At the PBEsol level, RbBaP (space group F-43m) (remark: without LO-TO splitting) shows an ω_max(Γ) of 168 cm-1.
According to r2SCAN, CsRbSrTe2O8 (space group R3m) has a volume per atom of 19 Å3/atom.
At the r2SCAN level, La2Cu3Ge (space group Pmm2) shows a density of 6.944 g cm⁻³, a nearest-neighbor distance averaged over all atoms of 2.696 Å, an a of 4.112 Å, a length of lattice vector b of 4.205 Å, a cell length c of 7.483 Å and a mean Cu-site bond distance (CN = 3) of 2.465 Å.
At the LDA level, TlBiTe2 (space group R3m) shows a computed band gap of 0.3 eV.
At the PBEsol level, Na8Se3O (space group Pm-3m) (remark: doubtful: the cell and its end members may not have kept one structure) shows an energy of mixing ΔE_mix (reference states: Na2Se and Na2O, both in space group Fm-3m) of 67.18 meV atom⁻¹.
At the HSE06 level, intermetallic SrHgSn (space group P6_3mc) shows a formation energy of -0.6 eV/atom.
According to r2SCAN+D3(BJ), Cd2Zn2SSe3 (space group P3m1) has a CBM effective mass of 0.13 mₑ.
According to r2SCAN+rVV10, La2Ni2ON3 (space group Fmmm) has a density of states within about 0.4 eV of the Fermi energy of 0.671 states/eV per atom.
At the PET-OMat-S (machine-learned potential) level, intermetallic Ca2Ni3Au (space group R-3m) (remark: without LO-TO splitting) shows an ω_max(Γ) of 225 cm-1.
According to PET-OMAD-S+D3(BJ) (machine-learned potential), Mo2Se3Te (space group P-6m2) has a volume per atom of 20 Å3/atom.
At the HSE06 level, cesium magnesium lead telluride (Cs2MgPbTe4) (space group I-42m) shows a computed band gap of 1.1 eV.
According to PBEsol, diplatinum silicide (space group P-62m) has a volume per atom of 14 Å3/atom. Experiment gives Pt2Si (I4/mmm) a volume of 15.49 Å³/atom (diffraction).